Calculated properties

| crystal | symmetry | case | observed | functional | remark | result |
|---|---|---|---|---|---|---|
| AlB2N3 | I-4m2, No. 119 | - | - | DFT-LDA | doubtful | hole mass (harmonic mean over directions) 0.818 m_e |
| zinc blende AlSb | - | (001) biaxial strain, ε_∥ = +1.5%, ε_⊥ = 0 | unstrained AlSb (F-43m): smallest direct gap = 2.22 eV (300 K, optical) | PBE0 | - | computed smallest direct gap 2.741 eV |
| Lu | P63/mmc, No. 194 | - | shear modulus = 27.1 GPa, Young's modulus = 69.4 GPa (polycrystal, 300 K), C11 = 86.23 GPa (single crystal, ultrasonic), C12 = 32 GPa (single crystal, ultrasonic) | GGA-PBEsol | - | density of states within about 0.2 eV of the Fermi level 1.634 states/eV per atom; mean Fermi velocity 3.053 10⁵ m/s; shear modulus (Hill average) 35.67 GPa; Young's modulus (Hill average) 86.45 GPa; elastic constant C11 99.46 GPa; elastic constant C12 29.33 GPa |
| Al | Fm-3m | at 10 GPa | Al (Fm-3m) at ambient pressure: plasma energy = 14.98 eV, product of resistivity and mean free path = 7.6 10⁻¹⁶ Ω m² (single crystal, by Fuchs' model, residual resistivity against thickness) | r²SCAN | - | density of states within about 0.2 eV of the Fermi level 0.320 states/eV per atom; mean Fermi velocity 15.61 10⁵ m/s; Drude plasma energy (mean over directions) 12.42 eV; resistivity times mean free path, ρλ (mean over directions) 5.462 10⁻¹⁶ Ω m² |
| ordered Sc0.5In0.5N | R3m, No. 160 | +1.6% biaxial strain parallel to (0001) | - | GGA-PBEsol | - | volume 15.1 Å³ per atom |
| Pb2CdS2Se | I4/mmm, No. 139 | - | - | r²SCAN | - | density 7.253 g/cm³; mean distance to the nearest neighbour 2.795 Å; lattice constant a 4.180 Å; lattice constant c 17.56 Å; mean distance from the Cd site to its 6 nearest neighbours 2.866 Å |
| BN | F-43m | at 6 GPa | BN (zincblende, F-43m) at ambient pressure: band gap = 6.4 eV (300 K, indirect) | GW (G₀W₀@PBE) | - | computed band gap 6.15 eV |
| Mo | Im-3m, No. 229 | - | volume = 15.57 Å³/atom (diffraction) | optB88-vdW | - | volume 15.9 Å³ per atom |
| Mo2WTa | Fm-3m, No. 225 | - | - | GGA-PBE | - | volume 16.4 Å³ per atom |
| Ta6SnSb | Pm-3 | - | - | GGA-PBEsol | - | density of states within about 0.4 eV of the Fermi level 0.848 states/eV per atom; highest zone-centre vibration of the computed cell 194.1 cm⁻¹ |
| chalcopyrite AlAgTe2 | - | - | - | PET-OMAD-S (machine-learned potential) | without LO-TO splitting | top optical phonon 310 cm⁻¹ |
| TiRu2Nb | Fm-3m, No. 225 | - | - | GGA-PBEsol | - | mean Fermi velocity 3.170 10⁵ m/s; shear modulus (Hill average) 73.94 GPa; Young's modulus (Hill average) 201.6 GPa; elastic constant C11 324.7 GPa; elastic constant C12 206.4 GPa; elastic constant C44 85.83 GPa |